- HfTiAl3C4 [P-6m2]: PET-OMat-S (machine-learned potential) ΔHf -0.48 eV atom⁻¹
- spinel N4Si3: DFT (PBE) shear modulus (VRH average) 247.8 GPa, Young's modulus (Voigt–Reuss–Hill average) 580.1 GPa, elastic stiffness constant C11 513.5 GPa, elastic stiffness constant C12 183.7 GPa, elastic stiffness constant C44 325.5 GPa [experimental value: shear modulus 148 GPa (γ, spinel, nanoindentation), Young's modulus 583.8 GPa (cubic spinel (gamma), ceramic, Brillouin scattering)]
- FeNi2O3 [P-3m1]: SevenNet-l3i5 (machine-learned potential) (remark: not the ground state) elastic stiffness constant C44 51.05 GPa
- HfSSe [R3m], -1% uniaxial strain along [1-100]: PBE+D3(BJ) (remark: doubtful: the gap is so narrow that the bands may be inverted) orientationally averaged effective hole mass (harmonic average) 0.314 mₑ